{"formula": "KLaZrRuO6", "sg": "F-43m, no. 216", "xc": "vdW-DF-cx", "net magnetic moment [μB/atom]": 0.19}
{"formula": "InAl4P3As2", "sg": "R3m, no. 160", "case": "+2.4% biaxial strain in the (0001) plane", "xc": "GFN1-xTB (tight binding)", "volume [Å³/atom]": 23.2}
{"formula": "α-Li3Sb", "xc": "GGA-PBEsol", "computed band gap [eV]": 0.42, "measured": "band gap 1.0 eV (hexagonal, n-type)"}
{"formula": "Cs2TiBrI5", "sg": "I4mm", "xc": "r2SCAN meta-GGA", "formation energy [eV/atom]": -1.55}
{"formula": "Ta2W3", "sg": "C2/m", "xc": "GGA-PBEsol", "density [g/cm³]": 18.55, "mean distance to the nearest neighbour [Å]": 2.728, "lattice constant a [Å]": 13.15, "lattice constant b [Å]": 4.517, "lattice constant c [Å]": 2.779, "β of the conventional cell [°]": 97.82}
{"formula": "MnFePt2", "sg": "I-4m2, no. 119", "xc": "GGA-PBE", "remark": "not the ground state", "density [g/cm³]": 14.37, "mean distance to the nearest neighbour [Å]": 2.685, "lattice constant a [Å]": 3.798, "lattice constant c [Å]": 8.031, "mean distance from the Pt site to its 12 nearest neighbours [Å]": 2.737}
{"formula": "antifluorite Li2Te", "case": "+0.75% uniaxial strain along [001]", "xc": "PBEsol+D3(BJ)", "volume [Å³/atom]": 21.3, "measured": "unstrained Li2Te (Fm-3m): volume 22.93 Å³/atom (diffraction)"}
{"formula": "NaPdMnF6", "sg": "P42nm", "xc": "PBE+U", "largest spin moment on one atom [μB]": 4.580}
{"formula": "CdZn3Te4", "sg": "Pm", "xc": "MACE-MPA-0 (machine-learned potential)", "formation energy [eV/atom]": -0.49}
{"formula": "CdInAlO4", "sg": "R3m, no. 160", "xc": "PET-MAD-S 1.6 (machine-learned potential)", "volume [Å³/atom]": 12.2}
{"formula": "Ru5Rh", "sg": "Pmm2, no. 25", "case": "+4.5% uniaxial strain along [100]", "xc": "DFT-LDA", "density of states within about 0.4 eV of the Fermi level [states/eV per atom]": 0.954}
{"formula": "Sn4S7Se", "sg": "R3m", "xc": "GGA-PBE", "computed smallest direct gap [eV]": 0.969}
{"formula": "Sn2GePb", "sg": "Pmm2, no. 25", "xc": "GGA-PBEsol", "volume [Å³/atom]": 33.0}
{"formula": "rhombohedral NaNbO3", "sg": "R3c, no. 161", "xc": "HSE06 hybrid DFT", "computed smallest direct gap [eV]": 4.312, "measured": "NaNbO3 (Pbcm): smallest direct gap 4.45 eV (295 K, spectroscopic ellipsometry)"}
{"formula": "BiSb", "sg": "Fm-3m, no. 225", "xc": "AM05", "mean Fermi velocity [10⁵ m/s]": 6.914}
{"formula": "HfTiS2Se2", "case": "ultrathin sheet, +1.6% biaxial strain in its plane", "xc": "optB86b-vdW", "computed smallest direct gap [eV]": 0.285}
{"formula": "Ga3AlB2N6", "sg": "P-6m2, no. 187", "xc": "PBE+D3(BJ)", "lattice constant a [Å]": 3.018, "lattice constant c [Å]": 20.62, "density [g/cm³]": 3.489, "mean distance to the nearest neighbour [Å]": 1.743}
{"formula": "Nb2MoRu9", "sg": "P4/mmm, no. 123", "xc": "r2SCAN meta-GGA", "volume [Å³/atom]": 14.4}
{"formula": "VCrMo2N4", "sg": "P-3m1, no. 164", "case": "-1.2% biaxial strain in the (0001) plane", "xc": "GGA-PBE", "remark": "doubtful", "volume [Å³/atom]": 9.1}
{"formula": "Ga2AlAs3", "sg": "Imm2", "case": "+3% uniaxial strain along [010], other dimensions held", "xc": "GGA-PBEsol", "lowest optical phonon at the zone centre (negative if imaginary) [cm⁻¹]": 76.21}
{"formula": "Ba2SrTi3O9", "sg": "Cmmm, no. 65", "case": "at 4 GPa", "xc": "r2SCAN meta-GGA", "longest distance from Ti to its first shell of neighbours [Å]": 1.992, "change in volume [%]": -2.070}
{"formula": "PdTe2", "sg": "Pa-3, no. 205", "xc": "DFT-LDA", "volume [Å³/atom]": 23.5, "measured": "PdTe2 (P-3m1): volume 23.90 Å³/atom (113 K, diffraction)"}
{"formula": "In6PN5", "sg": "P31m, no. 157", "xc": "GGA-PBEsol", "remark": "doubtful", "shear modulus (Hill average) [GPa]": 45.99, "Young's modulus (Hill average) [GPa]": 122.2, "elastic constant C11 [GPa]": 183.1, "elastic constant C12 [GPa]": 94.48, "elastic constant C13 [GPa]": 77.18, "elastic constant C33 [GPa]": 204.8}
{"formula": "SnO", "case": "ultrathin sheet, +1% uniaxial strain along a shortest lattice vector", "xc": "GGA-PBE", "energy relative to the unstrained cell [meV/atom]": 0.010, "uniaxial stress, positive in tension [N/m]": -0.037}